Calculated properties

[PBEsol] rock-salt indium(III) nitride in Fm-3m, cubic, +0.75% uniaxial strain along [001] (remark: without LO-TO splitting): highest zone-center phonon frequency = 286 cm-1; vs measured: InN (F-43m): highest zone-centre phonon 457 cm⁻¹ (film, Raman scattering)
[revPBE] orthorhombic CoPt2Ni in Pmmm, orthorhombic: net magnetic moment = 0.8 μB/atom
[PBEsol] monoclinic GeSn2O3 in P21/m, monoclinic: density = 6.120 g/cm³, mean distance to the nearest neighbour = 2.088 Å, lattice constant a = 5.910 Å, lattice constant b = 3.912 Å, lattice constant c = 8.427 Å, β of the conventional cell = 94.17 °
[PBE] monoclinic GeSiO4 in P21, monoclinic, -3.6% biaxial strain in the (100) plane: computed band gap = 3.9 eV